monoclinic NbOClBr$_{2}$ (C2, no. 5)
functional: HSE06+D3(BJ)
electron band mass: 3.87 m₀

cubic Cd$_{3}$Nb (Pm$\bar{3}$m, no. 221)
functional: hybrid DFT (HSE06)
calculated bandgap: 0.00 eV

Cr2Se3 (R-3c)
functional: DFT (PBEsol)
V/N: 19.1 A^3/atom
lab value: Cr2Se3 (R-3): volume = 19.49 Å³/atom (diffraction)

tetragonal OsSi$_{2}$ (P4/mmm, no. 123)
functional: hybrid DFT (HSE06)
calculated bandgap: 0.00 eV
lab value: OsSi2 (β-FeSi2 type, orthorhombic, Cmce): band gap = 1.4 eV (300 K, indirect)

rhombohedral GaSb$_{6}$P$_{2}$As$_{5}$ (R3m, no. 160)
functional: DFT (r2SCAN)
DOS within ~0.4 eV of E$_{F}$: 0.206 states/eV per atom

orthorhombic In$_{4}$IrPdLa$_{2}$ (Amm2, no. 38)
functional: DFT (r2SCAN)
frequency of the lowest Γ-point optical mode (negative values denote imaginary frequencies): 64.01 cm^-1

PbGe3O8 (Cmmm)
functional: DFT (LDA)
electron band mass: 0.16 m₀

hexagonal Ag$_{5}$Pt (P$\bar{6}$m2, no. 187)
functional: SCAN
DOS within ~0.2 eV of E$_{F}$: 0.316 states/eV per atom

hexagonal Ga$_{3}$Rh$_{2}$Ba (P6/mmm, no. 191)
functional: SevenNet-0 (machine-learned potential)
modulus of rigidity (Hill average): 21.48 GPa
isotropic Young's modulus in the Voigt–Reuss–Hill (VRH) scheme: 59.52 GPa
elastic tensor component C$_{11}$: 99.38 GPa
elastic tensor component C$_{12}$: 64.42 GPa
elastic tensor component C$_{13}$: 94.00 GPa
elastic tensor component C$_{33}$: 149.7 GPa

cubic GaOsMoLi (F$\bar{4}$3m, no. 216)
functional: hybrid DFT (HSE06)
calculated bandgap: 0.00 eV

rhombohedral ordered Mg$_{0.5}$Zn$_{0.5}$O (R$\bar{3}$m, no. 166)
functional: DD-RSH-CAM
calculated bandgap: 6.23 eV
lab value: Mg0.5Zn0.5O (alloy): band gap = 4.5 eV (film, metastable solid solution)

monoclinic Ba$_{4}$Se$_{2}$BrCl$_{3}$ (Cm, no. 8)
functional: DFT (r2SCAN)
average distance from the Ba site to its 6 nearest neighbors: 3.251 Å

LuHfN (P-6m2)
functional: r²SCAN+SOC
V/N: 16.6 A^3/atom

tetragonal Zn$_{4}$PdPt$_{2}$ (I4/mmm, no. 139)
functional: hybrid DFT (HSE06)
remark: doubtful: the cell is unstable against strain in DFT
elastic tensor component C$_{11}$: 149.5 GPa
elastic tensor component C$_{12}$: 162.4 GPa
elastic tensor component C$_{13}$: 101.0 GPa
elastic tensor component C$_{33}$: 248.9 GPa
elastic tensor component C$_{44}$: 78.25 GPa

MgBeSi2As4 (I-4)
functional: TASK
directional harmonic mean hole mass ⟨1/m$_{h}$*⟩⁻¹: 0.297 m₀

trigonal B$_{6}$NP$_{5}$ (P3m1, no. 156)
functional: PET-MAD-S 1.6 (machine-learned potential)
bulk elastic modulus: 184 GPa